PET-OMat (a learned potential that was trained on PBE), at its own relaxed structure and not DFT's predicts that AlB2-type terbium diboride has an E_form of -0.53 eV atom⁻¹. HSE predicts that YNiAl2 (space group Cmcm) has an E_form of -0.71 eV atom⁻¹. revTPSS gives wolframite-type manganese tungstate an E_form of -1.94 eV atom⁻¹. When MnWO4 (P2/c) is measured, the formation enthalpy is -2.254 eV/atom (monoclinic, 298 K). vdW-DF3-opt2 predicts that L12 ScRh3 has an E_form of -0.63 eV atom⁻¹. In the lab, it shows a formation enthalpy of -206.8 kJ/mol (powder, direct synthesis calorimetry).